Calculated properties

trigonal platinum disulphide (P-3m1)
functional: SevenNet-0+D3(BJ) (machine-learned potential)
mean atomic volume: 17.4 A^3/atom
expt.: volume 18.26 Å³/atom (diffraction)

zinc-blende BP (F-43m)
functional: PET-OMAD-S (machine-learned potential)
mean atomic volume: 11.5 A^3/atom
expt.: volume 11.77 Å³/atom (diffraction)

trigonal Mo2WO9 (P-3m1)
functional: GGA-PBEsol
mean atomic volume: 13.7 A^3/atom

hexagonal TiMoN2 (P-6m2)
functional: PET-OMAD-S (machine-learned potential)
mean atomic volume: 9.5 A^3/atom

Y4S5O (P21212)
functional: MACE-MPA-0 (machine-learned potential)
mean atomic volume: 22.6 A^3/atom

monoclinic Rb2B2SeS5 (P21)
functional: LDA
mean atomic volume: 22.2 A^3/atom

cubic ordered Cd0.75Zn0.25S (P-43m)
functional: GGA-PBEsol
mean atomic volume: 23.3 A^3/atom

cubic elemental antimony (Fm-3m)
functional: r²SCAN
mean atomic volume: 27.2 A^3/atom
expt.: volume 24.49 Å³/atom (diffraction)